Task: estimate the PET-OMat-S (machine-learned potential) result for C2Si in P3m1.
Answer: modulus of rigidity (Hill average) 198.8 GPa, modulus of elasticity (Hill average) 469.4 GPa, second-order elastic constant C11 500.1 GPa, second-order elastic constant C12 132.8 GPa, second-order elastic constant C13 72.20 GPa and second-order elastic constant C33 654.7 GPa

Q: What does PET-OMat-S+D3(BJ) (machine-learned potential) give for ordered Ge0.25Si0.75O2 in C2 (-2.25% (001) biaxial strain, out-of-plane dimension fixed)?
A: The strain energy Es is 2.812 meV/atom and the avg. in-plane stress (+ = tension) is -1.503 GPa.

Task: estimate the DFT-PBEsol result for HfTi3N4 in C2/m (-2.4% biaxial strain in the (100) plane).
Answer: lattice parameter a 10.22 Å, lattice parameter b 2.967 Å, c lattice constant 10.26 Å, D_calc 8.192 g/cm³, average nearest-neighbor distance ⟨dNN⟩ 2.081 Å and minimum first-shell coordination distance d_min of Hf 2.141 Å

Task: estimate the DFT-PBE result for NaSc2LiO4 in C2/m (remark: doubtful).
Answer: mh* (harmonic average over directions) 1.037 m₀

Q: What does DFT-PBEsol give for cadmium metastannate in R32 ((0001) biaxial strain, ε = +1.5%)?
A: The strain energy Es is 5.168 meV/atom and the avg. in-plane stress (+ = tension) is 4.267 GPa.

Task: estimate the HSE06@PBE result for Mg2CdHgTe4 in Cm (+0.75% biaxial strain in the (001) plane).
Answer: calculated band gap 1.74 eV

Task: estimate the DFT-PBEsol result for ordered Ta1.5Nb0.5O5 in Pm ((001) biaxial strain, ε = -1.2%).
Answer: distance from O to its farthest first-shell neighbor 2.213 Å and strain perpendicular to the (001) plane 1.466 %

Task: estimate the PBE+U result for Gd2Ru5In9 in I4/mmm.
Answer: volume 20.0 A^3/atom

Q: What does revTPSS give for HfTi2TaO8 in Pmmm (fixed HfTi2VO8 cell) (remark: doubtful)?
A: The average DOS within approximately ±0.4 eV of the Fermi level is 0.312 states/eV per atom.

Q: What does optB86b-vdW give for TiWCP in P-6m2?
A: The calculated band gap is 0.00 eV.

Task: estimate the TPSS result for La2FeAlO6 in P4/mmm (remark: doubtful).
Answer: magnetic moment per atom 0.24 μB/atom

Q: What does DFT-PBE give for ScInAlN3 in I4mm (remark: doubtful: it includes the strain energy of another functional's geometry)?
A: The formation energy per atom is -0.98 eV/atom.

Q: What does rev-vdW-DF2 give for PdMoTe4 in P-3m1 (under 0.5 GPa pressure)?
A: The relative change in volume ΔV/V0 is -1.043 %.

Task: estimate the PET-OMat-S (machine-learned potential) result for AlGaSbAs in Cm (remark: without LO-TO splitting).
Answer: top zone-centre optical mode 344 1/cm

Task: estimate the revPBE result for delta-tantalum nitride.
Answer: volume 10.9 A^3/atom
Experiment gives TaN (P6/mmm) a volume of 11.28 Å³/atom (diffraction).

Task: estimate the AM05 result for GaAl2Sb3 in Imm2 (-1% uniaxial strain parallel to [010]).
Answer: calculated Eg^dir 0.746 eV